| crystal | space group | system | measured | theory | remark | magnetic moment [μ_B/atom] |
|---|---|---|---|---|---|---|
| Ta2MoCo | Fm-3m | - | - | DFT-PBEsol | - | 0.24 |
| FeNiB2 | Amm2 | - | - | DFT-PBE | - | 0.28 |
| MgVP2 | P63/mmc | - | - | DFT-PBE | - | 0.18 |
| FeCoPdNi | Pmmm | - | Fe0.25Co0.25Ni0.25Pd0.25 (alloy, Fm-3m): saturation moment per atom 1.478 μB (magnetization isotherm at 50 K) | DFT-PBEsol | - | 1.38 |
| HfCrN2 | P-3m1 | - | - | DFT-PBE | - | 0.60 |
| vanadium(IV) telluride | - | two-dimensional crystal, two layers, turned 180°, Te over a deeper Te | - | PW91 | - | 0.30 |
| Ti2NbVCr2N6 | P-3m1 | 2 + 2 superlattice | - | DFT (LDA) | - | 0.30 |
| iron dibromide | - | two-dimensional crystal, two layers, turned 180°, Br over Br | - | rev-vdW-DF2 | - | 1.33 |
| Co2NiCu | P2/m | - | - | DFT-r2SCAN | - | 1.05 |
| Fe2Pt4CuNi | P4/mmm | 1 + 1 superlattice | - | PW91 | not the ground state | 1.11 |
| TiWV2O8 | P2 | 2 + 2 superlattice | - | DFT-r2SCAN | - | 0.33 |
| α-FeSO4 | Cmcm | - | - | DFT-HSE06 | - | 0.67 |